Computed values

## TaNiCu2 (P4/mmm)
HISS results
volume: 12.9 A^3/atom

## Ga7P2As3Sb2 (R3m), on the lattice of In7P2As3Sb2
r2SCAN results
computed electronic band gap: 0.00 eV

## CaNi2P4 (I4/mmm, tetragonal)
r2SCAN results
volume: 16.3 A^3/atom

## CsRbHOCl (P1)
GW (G0W0 from HSE06) results
computed electronic band gap: 6.03 eV

## RbAgTe (P63/mmc, hexagonal)
PBEsol results
Θ_D (elastic): 176.2 K

## Ni2SnO4 (Fd-3m, cubic)
HSE06 results
remark: not the ground state
volume: 11.1 A^3/atom

## Cs4Cu3Ag (Pmm2), +2% biaxial strain in the (001) plane
r2SCAN results
remark: doubtful
E_strain: 1.964 meV atom⁻¹

## TiWCu (P4/nmm, tetragonal), under biaxial strain of +3.6% in the (110) plane, other dimensions fixed
PBEsol results
λ: 0.287
average distance an electron travels between collisions at 300 K: 8.239 nm

## B20 iron monosilicide
r2SCAN results
theoretical density: 6.524 g/cm3
nearest-neighbor distance averaged over all atoms: 2.257 angstrom
lattice parameter a: 4.405 angstrom
shortest Fe–X distance (X any atom): 2.257 angstrom
measured: density = 6.16 g/cm³ (X-ray), a = 4.487 Å (single crystal, powder X-ray diffraction)

## KIrS2 (R3m, rhombohedral)
PBEsol results
remark: doubtful
total (electronic + ionic) dielectric constant: 10.8

## Y3Rh2In (P4/mmm)
r2SCAN results
theoretical density: 7.332 g/cm3
nearest-neighbor distance averaged over all atoms: 3.014 angstrom
lattice parameter a: 3.405 angstrom
length of lattice vector c: 11.48 angstrom
mean distance d_avg of the 8 nearest atoms from the Rh site: 2.962 angstrom

## Cu2SnSb (P-6m2, hexagonal)
PET-OMat-S (machine-learned potential) results
volume: 19.5 A^3/atom

## Ge3Se4O2 (P1, triclinic)
DD-r²SCANH results
computed electronic band gap: 2.56 eV

## ZrNi5 (Cmmm)
r²SCAN+rVV10 results
DOS near E_F (about ±0.2 eV): 0.977 states/eV per atom

## Nb4AlSiN2 (P-6m2, hexagonal)
PET-MAD-S 1.6 (machine-learned potential) results
remark: without LO-TO splitting
highest phonon wavenumber at q = 0 (without LO–TO splitting): 526 cm^-1

## CdZnTe2 (Pmm2)
r2SCAN results
volume: 31.8 A^3/atom